{"compound": "La₁₆FePd₃₁B₃₂C₁₆", "space_group": "I4̄2m", "method": "DFT-PBEsol", "atomic volume [Å^3/atom]": 13.0}
{"compound": "La4Zn2O", "space_group": "Fd-3m", "system": "(100) surface", "method": "r²SCAN+rVV10", "specific surface energy [J m⁻²]": 1.10}
{"compound": "Zn₃SeS₂", "space_group": "Imm2", "system": "(132) slab", "method": "DFT-r2SCAN", "specific surface energy [J m⁻²]": 0.50}
{"compound": "RbLiZn₂O₃", "space_group": "P4₂/mnm", "system": "(110) slab", "method": "r²SCAN+rVV10", "specific surface energy [J m⁻²]": 0.80}
{"compound": "α-VIr", "space_group": "Cmmm", "method": "DFT-r2SCAN", "atomic volume [Å^3/atom]": 13.6, "expt.": "volume 13.67 Å³/atom (diffraction)"}
{"compound": "Al₅₄AsN₅₃", "space_group": "R3", "method": "DFT-r2SCAN", "calculated VBM–CBM gap [eV]": 3.96}
{"compound": "Cu₈SnSi₃S₁₂", "space_group": "P1", "method": "B3LYP", "ΔHf [eV atom⁻¹]": -0.54}
{"compound": "Sc2Ti3Si4", "space_group": "Pnma", "system": "(101) surface", "method": "DFT-r2SCAN", "specific surface energy [J m⁻²]": 1.78}
{"compound": "LaMg4Sn2", "space_group": "P42/mnm", "system": "(221) surface", "method": "RPBE", "E_ads(C) from RPBE [eV]": 2.50}
{"compound": "Ca₂₆MnO₂₇", "space_group": "Fm3̄m", "method": "r²SCAN0", "atomic volume [Å^3/atom]": 13.5}
{"compound": "CuMg₅O₆", "space_group": "C2/m", "method": "r²SCAN+U+rVV10", "atomic volume [Å^3/atom]": 9.3}
{"compound": "Ba₃ZnGe₂", "space_group": "Pnma", "method": "DFT-r2SCAN", "shear modulus G [GPa]": 13, "E-modulus [GPa]": 34}
{"compound": "Pr₂Al₂Ge", "space_group": "Cmcm", "system": "pH: 7", "method": "a Pourbaix diagram (r²SCAN, with tabulated energies of ions and oxides)", "thermodynamic driving force for aqueous decomposition at pH 7 and a potential of 1.23 V [eV atom⁻¹]": 7.63, "mole fraction of constituent elements other than O and H leached or evolved as gas at 1.23 V, pH 7 [%]": 40, "volume of oxygen-bearing solid decomposition products relative to the original volume at 1.23 V and pH 7": 0.8}
{"compound": "Sb2Se2S", "space_group": "R-3m", "system": "N on Se's site", "method": "a hydrogen-like model (on r²SCAN+rVV10's band mass)", "remark": "a hydrogen-like estimate", "deepest defect level measured from the nearest band edge [eV]": 0.00, "nitrogen acceptor depth relative to the valence band edge [eV]": 0.00}
{"compound": "PdSe2", "space_group": "Pa-3", "system": "(100) surface", "method": "DFT-r2SCAN", "r2SCAN Ead(OH) [eV]": 1.27, "r2SCAN Ead(OOH) [eV]": 4.40, "OH adsorption energy minus OOH adsorption energy with the r2SCAN meta-GGA functional [eV]": -3.129}
{"compound": "LuSc₇Cr₈Te₈O₄₈", "space_group": "P1̄", "method": "r²SCAN+U", "density [g/cm^3]": 5.51, "formation energy with respect to competing phases [meV/atom]": 19}